{"formula": "CdAl4P4Te", "sg": "R3m", "xc": "MACE-MPA-0 (machine-learned potential)", "enthalpy of formation [eV/atom]": -0.50}
{"formula": "Ba3MgTe4", "sg": "Pm-3m", "xc": "WC", "calculated VBM–CBM gap [eV]": 0.00}
{"formula": "Ag2CdSnS2Se2", "sg": "Fmm2", "xc": "DFT-r2SCAN", "remark": "without LO-TO splitting", "highest-frequency Γ mode without LO–TO splitting [cm⁻¹]": 318}
{"formula": "AuSn", "sg": "Pm-3m", "experiment": "AuSn (P63/mmc): volume = 22.35 Å³/atom (diffraction)", "xc": "MACE-MPA-0 (machine-learned potential)", "volume [Å³/atom]": 22.6}
{"formula": "SrBeSbH", "sg": "P3m1", "case": "-3% uniaxial strain parallel to [0001]", "xc": "DFT (LDA)", "lowest optical-branch frequency at the BZ center (negative for an imaginary mode) [cm⁻¹]": 138.0}
{"formula": "M'-type YTaO4", "xc": "DFT-HSE06", "average nearest-neighbor distance around Ta (CN = 6) [Å]": 2.011}
{"formula": "Cs6Au4BrCl", "sg": "I4/mmm", "xc": "MACE-MPA-0 (machine-learned potential)", "volume [Å³/atom]": 40.5}
{"formula": "NaLiH6PtO6", "sg": "P3", "xc": "optB86b-vdW", "remark": "doubtful: it includes the strain energy of another functional's geometry", "enthalpy of formation [eV/atom]": -1.21}
{"formula": "ScVF6", "sg": "Fm-3m", "xc": "LDA+U", "spin polarization P close to the Fermi level [%]": 100, "maximum spin magnetic moment on a single atom [Bohr magnetons]": 1.884}
{"formula": "ZnGa2SnN4", "sg": "Pmm2", "xc": "DFT-HSE06", "remark": "doubtful", "m_h* (harmonic average over directions) [mₑ]": 0.792}
{"formula": "Al3P2As", "sg": "I-4m2", "case": "+1% biaxial strain in the (001) plane", "xc": "MN15-L", "calculated min. direct gap [eV]": 2.260}
{"formula": "BSi2P", "sg": "I-42d", "case": "under 4 GPa pressure", "xc": "DFT-r2SCAN", "remark": "without LO-TO splitting", "highest-frequency Γ mode without LO–TO splitting [cm⁻¹]": 793}
{"formula": "monoclinic SiAs", "sg": "C2/m", "case": "under 1.5 GPa pressure", "xc": "rev-vdW-DF2", "volume [Å³/atom]": 21.9}
{"formula": "CoCuGa2", "sg": "I-4m2", "xc": "DFT-HSE06", "remark": "without LO-TO splitting", "highest-frequency Γ mode without LO–TO splitting [cm⁻¹]": 234}
{"formula": "Ga3B2P5", "sg": "Imm2", "xc": "DFT-PBEsol", "longitudinal wave velocity of the polycrystalline aggregate [km/s]": 7.332, "polycrystalline transverse sound velocity [km/s]": 4.415, "Debye temperature from elastic constants [K]": 573.9}
{"formula": "Lu10CuAu", "sg": "I4/mmm", "case": "+2.4% uniaxial strain parallel to [001]", "xc": "PET-OMAD-S (machine-learned potential)", "lowest optical-branch frequency at the BZ center (negative for an imaginary mode) [cm⁻¹]": 43.77}
{"formula": "Nb4C2SiSn", "sg": "P-6m2", "case": "lattice parameters set to Hf4C2SiSn values", "xc": "WC", "DOS within ~0.2 eV of E_F [states/eV per atom]": 0.546}
{"formula": "Pb2CdSn3Te6", "sg": "C2/m", "xc": "DFT (LDA)", "remark": "doubtful: it includes the strain energy of another functional's geometry", "enthalpy of formation [eV/atom]": -0.29}
{"formula": "LaBiO2Se", "sg": "P21/m", "xc": "MACE-MPA-0 (machine-learned potential)", "G_VRH [GPa]": 20.81, "Hill-averaged Young's modulus [GPa]": 56.83, "VRH Poisson's ratio": 0.366, "longitudinal wave velocity of the polycrystalline aggregate [km/s]": 3.718, "polycrystalline transverse sound velocity [km/s]": 1.711, "Debye temperature from elastic constants [K]": 206.6}
{"formula": "WSi3O8", "sg": "Immm", "xc": "r2SCAN+D3(BJ)-ATM", "remark": "doubtful: the gap is so narrow that the bands may be inverted", "m_h* (harmonic average over directions) [mₑ]": 1.379}
{"formula": "HfPdAl2", "sg": "P4/mmm", "case": "lattice parameters set to HfPdGa2 values", "xc": "DFT-HSE06", "calculated VBM–CBM gap [eV]": 0.00}
{"formula": "Cr6AlGaN2", "sg": "Fm-3m", "xc": "optB88-vdW", "volume [Å³/atom]": 11.1}
{"formula": "Te2O3F2", "sg": "P-1", "case": "+1% biaxial strain in the (001) plane", "xc": "PET-MAD-S 1.6+D3(BJ) (machine-learned potential)", "volume [Å³/atom]": 14.3}
{"formula": "Rh5Cd", "sg": "P4/mmm", "xc": "r2SCAN+rVV10", "DOS within ~0.2 eV of E_F [states/eV per atom]": 1.242}